DFT results

compound, symmetry, system, method, remark, result, experiment
lanthanum copper oxytelluride, "P4/nmm, tetragonal", -, PBE+D3, -, theoretical energy band gap 1.12 eV, band gap 2.4 eV (indirect)
intermetallic CoGa3, "P42/mnm, tetragonal", -, optB88-vdW, -, net magnetization 0.00 μB per atom, -
caesium silver antimony chloride double perovskite, -, -, MS2, -, formation energy per atom -1.38 eV atom⁻¹, -
lithium ytterbium tungsten oxide LiYbW2O8, "P2/c, monoclinic", -, PBE+U, -, length of lattice vector a 5.013 angstrom; b lattice parameter 5.988 angstrom; c-axis length 10.978 angstrom; unit-cell angle β 114.84 deg, -
titanium indium carbide Ti2InC, "P63/mmc, hexagonal", -, DFT-PBEsol, -, V/N 14.7 Å³ per atom, -
iridium trisilicide, "P63mc, hexagonal", -, vdW-DF2, -, length of lattice vector a 4.891 angstrom; c-axis length 6.820 angstrom, "a = 4.354, c = 6.628 Å (hexagonal IrSi3 type, powder)"
roquesite (copper indium disulfide), -, -, r²SCAN0, -, TD 292 K, "Debye temperature 273 K (roquesite, extrapolated to 0 K)"
B2 ScPt, Pm-3m, -, revPBE, -, length of lattice vector a 3.323 angstrom, a = 3.268 Å
rock-salt magnesium sulphide, "Fm-3m, cubic", -, "PET-OMAD, harmonic, on a structure that the potential relaxed and DFT didn't", -, zone-center TO phonon frequency 251 cm-1, zone-centre TO phonon 251 cm⁻¹ (NaCl type)
K3Cr2P3S12, P21/c, on the r2SCAN+rVV10 structure, mTASK, -, theoretical minimum direct energy gap 2.34 eV, -
delafossite copper indium oxide, -, -, r²SCAN+rVV10, the highest of several in any direction, ωLO(Γ) 724 cm-1, -
cubic zinc(II) sulfide, -, -, OFR2, -, zone-center TO phonon frequency 279 cm-1, "zone-centre TO phonon 271 cm⁻¹ (zincblende, 300 K)"
hexagonal cerous oxide, -, -, DFT-PBEsol, -, length of lattice vector a 3.788 angstrom; c-axis length 5.945 angstrom, "a = 3.88, c = 6.06 Å (D5_2 type, trigonal)"
NaCl-type sodium iodide, -, -, r²SCAN+D3, -, maximum Gamma-point phonon wavenumber with the LO-TO correction 179 cm-1; ωLO(Γ) 179 cm-1, zone-centre LO phonon 178 cm⁻¹ (rock salt)
Hg3Se2Br2, C2/m, -, optB86b-vdW, -, V/N 29.2 Å³ per atom, volume 28.79 Å³/atom (diffraction)
gallium(III) antimonide, -, -, hybrid DFT (HSE06), -, theoretical minimum direct energy gap 0.74 eV, "band gap 0.67 eV (zincblende, 300 K)"
RbFeMo2O8, P-3m1, -, vdW-DF2, -, length of lattice vector a 5.817 angstrom; c-axis length 7.586 angstrom, "a = 5.69, c = 7.48 Å"
calcium magnesium silicide, "Pnma, orthorhombic", -, DFT-PBEsol, -, V/N 22.3 Å³ per atom, "volume 22.93 Å³/atom (296 K, diffraction)"
Na2ZnSn2S6, Fdd2, -, RPBE, -, V/N 28.4 Å³ per atom, "volume 25.28 Å³/atom (293 K, diffraction)"
L12 CoPt3, -, -, r²SCAN+D3, -, V/N 14.3 Å³ per atom, volume 14.06 Å³/atom (diffraction)
manganese zinc arsenide Mn2ZnAs2, "P-3m1, trigonal", -, r²SCAN0, -, spin magnetic moment of Mn 4.35 μB, -
Ba2NiWO6, Fm-3m, -, DFT-PBE, -, formation energy per atom -2.30 eV atom⁻¹, -
cubic SrF2, Fm-3m, -, BLYP, "of the electrons alone, at long wavelengths", index of refraction 1.48; optical anisotropy Δn 0.000, "refractive index 1.43 (single crystal, at 1064 nm)"
europium indium arsenide EuIn2As2, "P63/mmc, hexagonal", -, DFT-PBEsol, -, net magnetization 1.40 μB per atom, "saturation moment per atom 1.38 μB (single crystal, in a saturating field, 2 K, magnetization isotherm)"
thallium lead telluride Tl4PbTe3, "I4/mcm, tetragonal", -, "HSE06, corrected for spin-orbit coupling", -, theoretical minimum direct energy gap 0.08 eV, "band gap 0.19 eV (tetragonal, single crystal, ellipsometry / UV-vis diffuse reflectance)"
pyrite-type osmium ditelluride, -, -, OFR2, -, length of lattice vector a 6.404 angstrom, a = 6.37 Å (C2 (pyrite type))
rock-salt chromium mononitride, "Fm-3m, cubic", -, hybrid DFT (HSE06), in its own antiferromagnetic order, net magnetization 0.00 μB per atom, -
InSb2S4Cl, "C2/m, monoclinic", structure relaxed with r2SCAN+rVV10, DD-RSH-CAM with spin-orbit coupling, -, theoretical minimum direct energy gap 2.33 eV, band gap 1.8 eV (UV-vis diffuse reflectance)
hexagonal Laves phase GdRu2, -, -, r²SCAN0, -, net magnetization 1.86 μB per atom, saturation moment per atom 2.12 μB (C14)
η-TiNi3, "P63/mmc, hexagonal", -, vdW-DF3-opt2, -, length of lattice vector a 5.066 angstrom; c-axis length 8.264 angstrom, "a = 5.109, c = 8.319 Å (D0_24, 74.77 at.% Ni)"
intermetallic PdPb2, "I4/mcm, tetragonal", -, BLYP, -, length of lattice vector a 7.183 angstrom; c-axis length 6.155 angstrom, "a = 6.859, c = 5.838 Å"
AlB2-type TaB2, P6/mmm, -, r²SCAN+D4, -, P-wave velocity 6.98 km s⁻¹; transverse speed of sound 4.13 km s⁻¹; TD 652 K, Debye temperature 545 K